| Formula | Symmetry | System | Method | Calculated lowest direct bandgap [eV] | lab value |
|---|---|---|---|---|---|
| AlBP2 | #6 | uniaxial [001] strain of -1% | DFT (PBE) | 0.716 | - |
| Ti2SrBaO6 | #225 | - | GLLB-SC | 3.732 | Ti2SrBaO6 (alloy, Pm-3m): smallest direct gap = 3.96 eV (film, optical transmittance) |
| MgZnTe2 | P-4m2 | - | GW (G₀W₀@PBE) | 2.615 | - |
| AgCuB2H8 | #156 | - | r²SCANh | 3.668 | - |
| cubic As2O3 | - | - | HSE06@PBE | 5.480 | band gap = 4.0 eV (senarmontite type) |
| wurtzite MgTe | P63mc | - | HSE03 | 3.081 | band gap = 3.49 eV (β, wurtzite, direct) |
| ordered Sn0.5Si0.5O2 | #82 | - | PBE0@PBE | 5.945 | - |
| orthorhombic SiS2 | Ibam | - | HSE06@PBE | 4.148 | - |
| SnMgO2 | - | sheet | PBE+SOC | 3.244 | - |
| GeSiO4 | C2221 | +1% uniaxial strain along [001] | GLLB-SC | 7.724 | - |
| ice XI (H2O) | - | - | DFT-LDA | 10.00 | H2O (ice, P63/mmc): optical gap = 7.4 eV (ultraviolet absorption edge) |
| La2O2Se | #164 | biaxially strained by +1% in the (10-10) plane, cell otherwise fixed | r2SCAN meta-GGA | 2.803 | - |
| SnHf3O8 | #65 | - | DFT (PBE) | 2.107 | - |
| Na2Nb2O3S3 | R3 | - | HSE06 hybrid DFT | 2.098 | - |
| AgLaSeTe | #160 | - | HSE06@PBE | 2.638 | - |
| GeSi2N4 | #6 | - | HSE06@PBE | 5.298 | - |
| Ce3ZrO8 | C2/m | at 10 GPa | HSE06 hybrid DFT | 3.917 | - |
| tetragonal TiBaO3 | #99 | biaxially strained by +2.4% in the (110) plane, cell otherwise fixed | GW (G₀W₀@PBEsol) | 3.890 | unstrained TiBaO3 (tetragonal, P4mm): smallest direct gap = 3.13 eV (single crystal, 298 K, from k^2 extrapolation, optical absorption edge) |
| beta-PbF2 | - | - | DFT (PBEsol) | 4.447 | band gap = 5.84 eV (298 K, reflectance) |
| Y2GeSiO7 | #8 | (010) plane strained biaxially by +1.5% | HSE06@PBE | 6.087 | - |
| zinc-blende SiC | - | biaxially strained by +1% in the (001) plane, cell otherwise fixed | GLLB-SC | 5.543 | unstrained SiC (cubic, F-43m): smallest direct gap = 6.0 eV (300 K) |
| AgNaCl2 | #156 | - | PBE+SOC | 2.027 | - |
| ZnSiSe3 | #8 | under 1.5 GPa | HSE06@PBE | 1.198 | - |
| Al2SrB2S7 | #155 | - | HSE06 hybrid DFT | 3.549 | - |
| CuAu-ordered Ga0.5Al0.5As | - | (001) plane strained biaxially by -0.5% | GW (G₀W₀@LDA) | 1.319 | - |
| Mo2SSe2Te | #156 | (0001) plane strained biaxially by +1.5% | HSE06@PBE | 1.849 | - |
| BeTe | F-43m | - | HSE03 | 4.282 | smallest direct gap = 4.1 eV (zinc blende, 300 K, optical reflection) |
| HfZrS4 | P-3m1 | at 4 GPa | GW (G₀W₀@PBE) | 2.063 | - |
| CdSiCl6 | - | two-dimensional structure | DFT-LDA | 3.635 | - |
| ordered AlP0.75As0.25 | #38 | - | HSE06@PBE | 2.155 | - |
| hexagonal BN | - | - | LDA (VWN) | 3.402 | BN (hexagonal (layered), P63/mmc): smallest direct gap = 6.42 eV (film, 300 K, photocurrent excitation spectroscopy) |
| ordered In0.5Al0.5Sb | #115 | uniaxial [100] strain of +1% | mBJ | 1.137 | - |